Calculations on lithium bromosodalite (Li4Al3Si3O12Br) with r²SCAN+rVV10 (remark: without LO-TO splitting) yield a maximum zone-center phonon frequency (no LO-TO splitting) of 1044 cm-1.
With an optimally tuned hybrid (PBE-based), we obtain for trigonal Li2AlO2F [P-3m1] a computed lowest direct band gap minus fundamental band gap from the optimally tuned hybrid of 0.00 eV, a tuned short-range exact-exchange admixture of 35.9 % and a ⟨r²⟩ − ⟨r⟩² of the Wannier function used for tuning of 0.84 Å².
As measured, KBH4 (Fm-3m) has a density of 1.178 g/cm³. Calculations on trigonal KBH4 [P3m1] with r²SCAN yield a mass density of 1.26 g/cm³, a decomposition energy ΔEd (compound minus competing phases) of 27 meV per atom and an atomisation energy per atom of 3.16 eV/atom.
Measurements on Ca2Au2Pb (P4/mbm) find a volume of 24.72 Å³/atom (293 K, diffraction). Calculations on Ca2Au2Pb [P4/mbm] with r²SCAN yield a volume of 24.9 Å³/atom.
With HSE06, we obtain for monoclinic NaAuO2 [C2/m] a static dielectric constant κ of 7.9.
Calculations on cubic Zn3BeTe4 [P-43m] with r²SCAN+rVV10 yield a ΔHf of -0.50 eV/atom.
Calculations on rhombohedral Ca2PdTiO6 [R3] with r²SCAN yield an electronic dielectric constant of 5.36, a lowest optical phonon frequency at Γ of 174 cm-1, a wavenumber of the highest vibrational mode at the Brillouin zone center with TO–LO splitting of 659 cm-1 and a mean wavenumber of the polar vibrational modes of 269 cm-1.
Measurements on La3Si6N11 (P4bm) find a volume of 12.59 Å³/atom (293 K, diffraction). With r²SCAN, we obtain for tetragonal La3Si6N11 [P4bm] a volume of 12.6 Å³/atom.